Compound  Space group  Case  lab value  Theory  Remark  Highest-frequency Γ mode without LO–TO splitting [cm^-1]
AgCu2I4  P-42m  +2.4% biaxial strain in the (001) plane, other dimensions held  -  GFN1-xTB (tight binding)  without LO-TO splitting  182
TiCoGe  P-62m  -1.2% uniaxial strain along [11-20]  -  r2SCAN meta-GGA  without LO-TO splitting  322
PdNiIn2  Fm-3m  -  -  r2SCAN meta-GGA  without LO-TO splitting  157
orthorhombic ordered In0.25Al0.75P0.5Sb0.25As0.25  Amm2  under an applied pressure of 1.5 GPa  -  SG4  without LO-TO splitting  408
rhombohedral ordered Si2.5Ge1.5C  R3m  under an applied pressure of 8 GPa  -  DFT (PBEsol)  without LO-TO splitting  748
orthorhombic CdLi2SiSe2Te2  Fmm2  -  -  DFT-LDA  without LO-TO splitting  409
trigonal ordered Sc0.5In0.25Al0.25N  P3m1  -  -  r2SCAN meta-GGA  without LO-TO splitting  747
trigonal Ni2Pt7  P-31m  under an applied pressure of 7.5 GPa  -  PET-OMat-S (machine-learned potential)  without LO-TO splitting  220
Ge  -  -  highest zone-centre phonon = 300.7 cm⁻¹ (diamond, single crystal, 298 K, Raman scattering)  Tersoff (force field)  without LO-TO splitting  330
RaAuSeF  P4/nmm  -  -  DFT (PBEsol)  without LO-TO splitting  244
rhombohedral AgNi2Fe  R-3m  -  -  PET-OMat-S (machine-learned potential)  without LO-TO splitting  288
2H-TaS2  P63/mmc  +1.5% uniaxial strain along [11-20]  unstrained TaS2 (2H, P63/mmc): highest zone-centre phonon = 400 cm⁻¹ (Raman spectroscopy)  rVV10  without LO-TO splitting  383
Au3Ag3Al2  P-62m  -  -  DFT (PBEsol)  without LO-TO splitting  283
3R-NbS2  -  -  highest zone-centre phonon = 450 cm⁻¹ (3-layer polytype, Raman spectroscopy)  rVV10  without LO-TO splitting  369
orthorhombic InAlPBi  Pmc2_1  -  -  r2SCAN meta-GGA  without LO-TO splitting  365
AlBAsSb  Pmm2  -0.5% biaxial strain in the (001) plane  -  r2SCAN meta-GGA  without LO-TO splitting  570